Simulation summary

DFT-PBEsol run on cubic Ag1 Pt7 (No. 225) finished: Poisson's ratio (Hill average) = 0.361, longitudinal speed of sound in a polycrystal = 4.306 km/s, transverse speed of sound in a polycrystal = 2.007 km/s, elastic Debye temperature = 272.0 K
r2SCAN+SOC run on tetragonal Mo5 Ru3 (No. 123) finished: density of states within about 0.2 eV of the Fermi level = 1.175 states/eV per atom
r2SCAN+rVV10 run on WTaNb2C2 (P3m1) finished: density of states within about 0.2 eV of the Fermi level = 0.336 states/eV per atom
r2SCAN+rVV10 run on NbRh2 (P63/mmc) finished: formation energy = -0.48 eV/atom
DFT-r2SCAN run on cubic Au1 Bi1 Ca2 (No. 225), -2.25% biaxial strain in the (001) plane finished: energy relative to the unstrained cell = 9.869 meV/atom, mean in-plane stress, positive in tension = -2.655 GPa
DFT (LDA) run on La4SeO3 (Pm-3m) finished: formation energy = -2.56 eV/atom
PET-OMAD-S (machine-learned potential) run on rhombohedral Ga5 In1 Sb6 (No. 146), +2% biaxial strain in the (0001) plane finished: lowest optical phonon at the zone centre (negative if imaginary) = 37.18 cm⁻¹
DFT-r2SCAN run on rhombohedral Cd4 Hg3 S6 Se1 (No. 160), at 2 GPa finished: lowest optical phonon at the zone centre (negative if imaginary) = 11.73 cm⁻¹
DFT-r2SCAN run on Lu2CS (P63/mmc), on the lattice of Sc2CS finished: density of states within about 0.2 eV of the Fermi level = 0.062 states/eV per atom
DFT-HSE06 run on TiGa2Al3 (P-4m2) (remark: without LO-TO splitting) finished: highest zone-center phonon = 335 cm-1
PBEsol+DMFT run on ScTiP (P4/nmm) finished: largest lasting moment of a d shell in the paramagnet = 0.209 μB, largest instantaneous moment of a d shell = 1.650 μB, mass enhancement of the quasiparticles = 1.128
WC run on Co2FeSi (Fm-3m), +1.5% biaxial strain in the (001) plane finished: magnetic moment = 1.31 μB/atom [observed: unstrained Co2FeSi (Heusler L2_1, Fm-3m): saturation moment per atom = 1.5 μB (low temperature magnetometry)]
SOGGA run on PtCu3Al4 (P4/mmm) finished: lowest optical phonon at the zone centre (negative if imaginary) = 77.62 cm⁻¹
DFT-HSE06 run on B4P3N (Imm2) finished: computed smallest direct gap = 1.196 eV
MACE-MPA-0 (machine-learned potential) run on Ca3AlO (Pm-3m), -1% uniaxial strain along [110] (remark: without LO-TO splitting) finished: highest zone-center phonon = 266 cm-1
DFT-r2SCAN run on monoclinic Mg1 Pb4 Se5 (No. 12) finished: lowest optical phonon at the zone centre (negative if imaginary) = 39.16 cm⁻¹
DFT (LDA) run on antiperovskite Co3MgC (No. 221) finished: formation energy = -0.15 eV/atom
DFT-r2SCAN run on rhombohedral I6 K2 Rb1 Sc1 (No. 146) finished: computed band gap = 2.98 eV
DFT-PBEsol run on MgHf2O5 (Cmcm) finished: shear modulus (Hill average) = 64.90 GPa, Young's modulus (Hill average) = 171.0 GPa, Poisson's ratio (Hill average) = 0.317, longitudinal speed of sound in a polycrystal = 5.777 km/s, transverse speed of sound in a polycrystal = 2.990 km/s
DFT-PBEsol run on monoclinic Ag1 Al1 Hg1 Te3 (No. 8) finished: formation energy = -0.23 eV/atom
DFT-PBEsol run on cubic Ge2 Ir1 (No. 225), on the lattice of IrSn2 (remark: doubtful) finished: electron-phonon coupling constant λ = 2.655, electrons' mean free path at 300 K = 1.278 nm
vdW-DF2 run on trigonal lithium hexafluorogermanate (No. 162) finished: formation energy = -2.90 eV/atom
PET-OMAD-S (machine-learned potential) run on cubic Ti3 Zn1 (No. 223) (remark: without LO-TO splitting) finished: highest zone-center phonon = 273 cm-1
rVV10 run on trigonal Al2 Mg2 S3 Te2 (No. 164) (remark: without LO-TO splitting) finished: highest zone-center phonon = 538 cm-1
SevenNet-0 (machine-learned potential) run on trigonal Ge2 Ir2 Mg1 Y1 (No. 164) finished: shear modulus (Hill average) = 34.91 GPa, Young's modulus (Hill average) = 96.09 GPa, elastic constant C11 = 209.0 GPa, elastic constant C12 = 121.9 GPa, elastic constant C13 = 86.66 GPa, elastic constant C33 = 171.5 GPa
DFT-HSE06 run on rhombohedral Cu3 Se3 Te1 V1 (No. 160), on the lattice of Cu3VS3Te finished: lowest optical phonon at the zone centre (negative if imaginary) = 61.82 cm⁻¹
MGGAC run on Mg2Sn2PAs3 (C2) finished: electron effective mass = 0.17 m_e
SevenNet-0 (machine-learned potential) run on tetragonal N4 Nb1 Ti1 Zr2 (No. 139) finished: elastic constant C44 = 55.67 GPa, Poisson's ratio (Hill average) = 0.350, longitudinal speed of sound in a polycrystal = 7.679 km/s, transverse speed of sound in a polycrystal = 3.689 km/s, elastic Debye temperature = 548.3 K
DFT (LDA) run on cubic Cr1 Mn2 Ni1 (No. 225) (remark: doubtful) finished: magnetic moment = 0.92 μB/atom
DFT-r2SCAN run on tetragonal H4 Lu1 Y1 (No. 129), 2 + 2 superlattice finished: density = 6.718 g/cm³, mean distance to the nearest neighbour = 2.196 Å, lattice constant a = 3.598 Å, lattice constant c = 10.23 Å, mean distance from Lu to its 8 nearest neighbours = 2.179 Å, mean distance from Y to its 8 nearest neighbours = 2.236 Å
DFT-PBEsol run on trigonal Hf1 O1 Sn1 (No. 156) finished: bulk modulus = 46 GPa
DFT-r2SCAN run on MnV2 (I41/amd) (remark: doubtful) finished: volume = 13.8 Å³/atom